Simulation summary

PbTe2Zn (space group P3m1)
functional: rev-vdW-DF2
crystal density: 6.840 g cm⁻³
avg. NN distance r_NN: 2.822 angstrom
a-axis lattice constant: 4.310 angstrom
lattice parameter c: 15.93 angstrom
average distance from the Te site to its first coordination shell: 2.922 angstrom

NiSi (space group Pmmn), -2.25% [100] uniaxial strain, lateral dimensions fixed
functional: r2SCAN
remark: without LO-TO splitting
top zone-centre optical mode: 428 cm^-1
experiment: NiSi (Pnma): highest zone-centre phonon 398 cm⁻¹ (film, Raman scattering at room temperature)

RuMoCN (space group P63mc)
functional: revTPSS
average DOS within approximately ±0.2 eV of the Fermi level: 0.747 states/eV per atom

BaCOSn (space group P3m1), at 3 GPa
functional: PBEsol
ΔV/V_0: -3.789 %

GaInO3 (space group Cm), uniaxially strained by -3.6% along [010]
functional: HSE03
calculated E_g: 2.58 eV
experiment: unstrained GaInO3 (β-Ga2O3 type, C2/m): band gap 3.3 eV (approximate)

HfNbSi2 (space group R-3m)
functional: PET-OMat-S (machine-learned potential)
E_f: -0.40 eV per atom

Ba2ZnSb2 (space group Ibam), -1% biaxial strain in the (001) plane
functional: PBEsol
longest Zn bond length in the first coordination shell: 2.749 angstrom
(001) out-of-plane strain: 0.431 %

AsGaInP (space group P3m1), uniaxially strained by -3% along [0001]
functional: LDA
mean atomic volume: 23.1 Å^3/atom

GeS5Se5Sn4 (space group P3m1)
functional: PET-OMat-S+D3(BJ) (machine-learned potential)
bulk modulus B_0: 35 GPa

α-MgO4S, strained +1.8% in shear between [010] and [100]
functional: PBE
electron effective mass m*: 0.50 m_e

MoSe4W, two-dimensional crystal, ε_biax = +0.8% in plane
functional: GFN1-xTB (tight binding)
electron effective mass m*: 0.55 m_e

Ge3SSe3Sn (space group Pmm2), at 2 GPa
functional: PET-OMat-S (machine-learned potential)
mean atomic volume: 23.0 Å^3/atom

FeNdNi4 (space group P-6m2)
functional: PBEsol
average DOS within approximately ±0.2 eV of the Fermi level: 2.305 states/eV per atom
spin polarisation near the Fermi level: 31.64 %
max. atomic spin moment m_s: 2.824 μ_B

BiInS2 (space group P-6m2)
functional: SCAN
mean atomic volume: 28.7 Å^3/atom

BaO6SrTa2 (space group Amm2)
functional: PBE
E_f: -2.70 eV per atom

alpha-N4Si3, ε_biax = +1.6% in the (0001) plane
functional: PBE0@PBE
calculated E_g: 6.55 eV
experiment: unstrained N4Si3 (P31c): optical gap 5.6 eV (powder, diffuse reflectance edge)

O3PbSn (space group Amm2)
functional: GW (G₀W₀@PBE)
calculated E_g: 2.06 eV
experiment: O3PbSn (Fd-3m): band gap 2.8 eV (powder, UV-vis diffuse reflectance)

CdO3Zn2 (space group P3m1)
functional: r2SCAN
calculated E_g: 0.39 eV

O8SiSn3 (space group R-3), +3% [11-20] uniaxial strain, lateral dimensions fixed
functional: vdW-DF-cx
electron effective mass m*: 0.11 m_e

TaZrW2 (space group P2/m)
functional: SevenNet-0 (machine-learned potential)
mean atomic volume: 18.1 Å^3/atom

GeSSb2Te3, two-dimensional crystal, uniaxial strain of -0.8% parallel to the shortest primitive vector
functional: r2SCAN
calculated E_g: 0.45 eV

AsMgPSi (space group R3m)
functional: PBE+SOC
average DOS within approximately ±0.2 eV of the Fermi level: 0.366 states/eV per atom
average v_F: 3.441 10⁵ m/s

CdGeO4Sn2 (space group Cm), at 4.5 GPa
functional: optB88-vdW
calculated E_g^dir: 0.877 eV

As3LaO8 (space group Cm), at 3 GPa
functional: WC
harmonic mean of the directional hole effective masses: 1.757 m_e